DFT results

[PBE+U] orthorhombic perovskite thulium nickelate: E_f = -2.54 eV atom⁻¹
[PBE] trigonal SrZn2P2 (P-3m1): mean atomic volume = 20.9 A^3/atom
[PBEsol] cubic InS (indium monosulfide) (Pm-3m): mean atomic volume = 19.7 A^3/atom; vs measured: InS (Pnnm): volume 23.29 Å³/atom (diffraction)
[PBEsol] spinel tin nitride: calculated minimum direct band gap = 0.468 eV; vs measured: band gap 1.55 eV (γ, spinel)